Calculated properties

compound; symmetry; system; functional; remark; top zone-centre optical mode [cm-1]; observed
CrFeO3; R3c; -; rigid-ion Morse (force field); without LO-TO splitting; 852; -
zinc-blende ZnSe; F-43m; -; LDA; without LO-TO splitting; 227; highest zone-centre phonon = 207 cm⁻¹ (zincblende, Raman scattering)
LaHfN2; P4/mmm; -; PET-OMat-S (machine-learned potential); without LO-TO splitting; 499; -
ordered Cd0.8Hg0.2Se; P63mc; -; Stillinger-Weber (force field); without LO-TO splitting; 258; -
PbZnSSe; P3m1; -; PET-OMat-S (machine-learned potential); without LO-TO splitting; 285; -
alpha-cesium lead triiodide; Pm-3m; at 4 GPa; PBEsol; without LO-TO splitting; 137; -
Ruddlesden-Popper barium orthostannate; -; +3% biaxial strain in the (001) plane, other dimensions held; PET-OMat-S (machine-learned potential); without LO-TO splitting; 483; -
LiGaO2; P4/mmm; +1.6% uniaxial strain along [001], other dimensions held; LDA; without LO-TO splitting; 640; -
TaNbS5; P1; -; MACE-MPA-0+D3(BJ) (machine-learned potential); without LO-TO splitting; 407; -
Mg2Sn2S3Se; Pm; -; MACE-MPA-0 (machine-learned potential); without LO-TO splitting; 240; -
PtCo3Si4; Pm; -; GFN1-xTB (tight binding); without LO-TO splitting; 424; -
ordered Ge0.25Si0.75; R3m; -; GFN1-xTB (tight binding); without LO-TO splitting; 443; Ge0.25Si0.75 (diamond-type random alloy, Fd-3m): highest zone-centre phonon = 502 cm⁻¹ (film, 300 K, Raman scattering)
AuI; P63mc; -; PBEsol; without LO-TO splitting; 128; -
anatase-type ZrO2; I41/amd; -; BLYP; without LO-TO splitting; 584; ZrO2 (monoclinic, P21/c): highest zone-centre phonon = 753 cm⁻¹ (powder, Raman spectroscopy)
MgGeN2 (magnesium germanium nitride); P3m1; -; MACE-MPA-0 (machine-learned potential); without LO-TO splitting; 786; -
La4CuInO8; C2/m; -; SevenNet-0 (machine-learned potential); without LO-TO splitting; 548; -